Q: What does DFT-PBEsol give for HfZrCN [I4₁md]?
A: The resistivity ρ at 300 K is 12 μΩ·cm.

Q: What does DFT-r2SCAN give for In₄N₂PAs [R3m]?
A: The calculated band gap is 0.0 eV.

Task: estimate the SevenNet-0 (machine-learned potential) result for K₄HClBr₂ [P2/m].
Answer: enthalpy of formation -1.5 eV per atom

Task: estimate the DFT (LDA) result for YAg5Sb [P4/mmm].
Answer: enthalpy of formation 0.0 eV per atom

Q: What does DD-r2SCANH give for Li₄Se₃S [P3m1] ([0001], [112̄0] shear strain component = +3.6%)?
A: The calculated band gap is 1.7 eV.

Q: What does PET-MAD-S 1.6 (machine-learned potential) give for ScRuPtSn [I4̄m2]?
A: The bulk modulus B_0 is 161 GPa.

Task: estimate the DFT-PBEsol result for MoIr₂ [Cmcm].
Answer: resistivity ρ at 300 K 18 μΩ·cm

Measurements on unstrained ScVO4 (I41/amd) find a volume of 11.72 Å³/atom (diffraction).
Task: estimate the PBEsol+U result for scheelite-type ScVO₄ [I4₁/a] (-1.5% (001) biaxial strain).
Answer: atomic volume 10 Å³/atom